Computed values

Calculations on SnSeS (#14) with r2SCAN yield a high-frequency dielectric constant ε∞ (r2SCAN) of 5.84.
With r2SCAN, we obtain for a (001)-oriented scheelite-type LuAsO₄ surface a surface energy of 0.93 J m⁻².
Calculations on InSc₄N₃ (#194) with r2SCAN yield a calculated E_gap of 0.00 eV.
Calculations on AlYCaO₄ (#107) with MPB, on r2SCAN with the gap of HSE06 yield a minimum wavelength for anomalous GVD in a waveguide of 546 nm.
Calculations on Au₂MgO₄ (#141) with r2SCAN+U yield a calculated Eg^dir of 2.02 eV.
Calculations on Bi₃In₃Tb₁₀ (#189) with r2SCAN yield a mean imaginary relative permittivity ε″ due to interband transitions in the 800–2500 nm range of 24.5, an average 700–1350 nm optical absorption per particle volume for a small spherical nanoparticle in water of 5.4 μm² per μm³ and an average 400–700 nm optical absorption per particle volume for a small spherical nanoparticle in water of 17.0 μm² per μm³.
With TASK, we obtain for TiRb₄O₄ (#2) a calculated difference between the minimum direct gap and the fundamental gap with the TASK functional of 0.09 eV.
Calculations on Zn₂MgP₂ (#164) with r2SCAN yield a clamped-ion dielectric permittivity ε(∞) of 10.60, a min ω_opt(Γ) of 99 cm⁻¹, a maximum phonon frequency ω_max at Γ (with NAC) of 344 cm⁻¹ and a mean infrared-active phonon frequency of 194 cm⁻¹.
With strained cells' levels (r2SCAN, without spin-orbit coupling), we obtain for CsSb₂S₄ (#2) a CBM deformation potential E_def of 2.1 eV.
Calculations on the (012) surface of Ti2GeSi (P21/m) with r2SCAN yield a surface energy of 1.36 J m⁻².
Calculations on the (011) surface of CuCrSnS4 (Imma) with r2SCAN yield a work function Φ of 5.27 eV.
Calculations on inverse Heusler RuMn₂Si (#216) with r2SCAN yield a largest atomic magnetic moment of 3.28 μ_B, a saturation magnetisation μ_0M_s of 0.48 T and an absolute value of the spin polarization at EF of 100 %.
Calculations on NiCo₇Si₁₆ (#225) with r2SCAN yield a fraction of the positive contribution to thermal expansion canceled by modes with negative Grüneisen parameters at room temperature (r2SCAN) of 0.00 %, a mean linear thermal expansion coefficient at room temperature within the full quasi-harmonic approximation (r2SCAN) of 8.5 ×10⁻⁶ K⁻¹ and an absolute deviation of the average CLTE at room temperature from 21 × 10⁻⁶/K, calculated with r²SCAN of 12.8 ×10⁻⁶ K⁻¹.
With r2SCAN, we obtain for MoNbTe₄ (#187) (wavelength: 3540, thickness: 10) an a* (CIE 1976 L*a*b*) of -3, a CIE b* of 2, a chroma √(a*² + b*²) of 4, an α_sol (flat surface) of 59 %, a visible light transmission (VLT) at 10 nm film thickness of 27 % and a photon-energy span of the hyperbolic band of 0.03 eV.
Calculations on GaCaGeH (#156) with r2SCAN+rVV10 yield an average volume per atom of 17.2 Å³ per atom. In experiments on it, the volume is 17.90 Å³/atom (diffraction).
Calculations on AlGa₃Sr₃ (#12) with r2SCAN+rVV10 yield a shear modulus G of 25 GPa and a Young's modulus E of 61 GPa.